## TiCuAl in Imma, no. 74
DFT-r2SCAN results
atomic volume: 14.5 Å3/atom

## titanium diselenide in P63/mmc, no. 194
DFT (LDA) results
atomic volume: 20.4 Å3/atom
experiment: TiSe2 (P-3m1): volume = 21.80 Å³/atom (diffraction)

## TaW5Ti in Fmm2, no. 42
EAM (force field) results
atomic volume: 16.4 Å3/atom

## NbPt3 in Pm-3m, no. 221, uniaxially strained by -1.5% along [001]
DFT-PBEsol results
atomic volume: 15.3 Å3/atom
experiment: unstrained NbPt3 (P21/m): volume = 15.35 Å³/atom (diffraction)

## Ti3Ta3C4 in P3m1, no. 156
DFT-HSE06 results
atomic volume: 12.7 Å3/atom

## chalcopyrite silver indium selenide, under biaxial strain of +0.5% in the (110) plane
PET-OMAD-S (machine-learned potential) results
atomic volume: 27.4 Å3/atom
experiment: unstrained AgInSe2 (I-42d): volume = 27.27 Å³/atom (diffraction)

## C10H8Cl2AgI2N2 in P-1, no. 2, under biaxial strain of -2.4% in the (001) plane
rVV10 results
atomic volume: 13.3 Å3/atom

## In3Al4P4As3 in R3m, no. 160, pressurized to 6 GPa
GFN1-xTB (tight binding) results
atomic volume: 21.9 Å3/atom

## Mn2NiMg3 in P4/mmm, no. 123
MACE-MPA-0 (machine-learned potential) results
atomic volume: 16.3 Å3/atom

## Pd3S in Cmcm, -1.5% uniaxial strain along [100]
PET-MAD-S 1.6 (machine-learned potential) results
atomic volume: 15.8 Å3/atom

## Ba2H3Br in P-3m1, no. 164
DFT-r2SCAN results
atomic volume: 21.8 Å3/atom
experiment: volume = 21.56 Å³/atom (diffraction)

## Zr2Sn in P63/mmc, no. 194
DFT-HSE06 results
atomic volume: 21.9 Å3/atom

## CoSnBi in R-3m
rVV10 results
atomic volume: 23.0 Å3/atom

## Ta3Nb2CrC6 in P3m1, no. 156, uniaxially strained by -3% along [1-100]
PET-OMat-S (machine-learned potential) results
atomic volume: 10.8 Å3/atom

## Ba2RuPbS6 in P4/mmm, no. 123, pressurized to 4 GPa
DFT-PBEsol results
atomic volume: 23.0 Å3/atom

## InAlNSb in Pmc21
PET-OMAD-S (machine-learned potential) results
atomic volume: 20.3 Å3/atom

## C4H6I2N2Zn in Cmcm, no. 63, pressurized to 8 GPa
r2SCAN+D3(BJ) results
atomic volume: 12.2 Å3/atom
experiment: C4H6I2N2Zn (Cmcm) at ambient pressure: volume = 17.37 Å³/atom (220 K, diffraction)

## In8As7Sb in P-4m2, no. 115, under biaxial strain of +3.6% in the (001) plane
HSE12 results
atomic volume: 29.9 Å3/atom

## Cd3Y3RhCuZn in P-62c
MACE-MPA-0 (machine-learned potential) results
atomic volume: 21.6 Å3/atom

## NbIr in P4/mmm, no. 123, under biaxial strain of -0.8% in the (100) plane
DFT-PBEsol results
atomic volume: 15.4 Å3/atom
experiment: unstrained NbIr (P4/mmm): volume = 15.65 Å³/atom (diffraction)

## SrCF in C2/m, no. 12
HSEsol results
atomic volume: 17.2 Å3/atom

## ZnZrPd2 in P63/mmc, no. 194
r2SCAN+SOC results
atomic volume: 16.9 Å3/atom

## Zn2ScAl3O8 in Cm
DFT-PBEsol results
atomic volume: 10.3 Å3/atom

## Sr2IrPtGa4 in Amm2, +1.5% biaxial strain in the (001) plane
DFT-r2SCAN results
atomic volume: 22.0 Å3/atom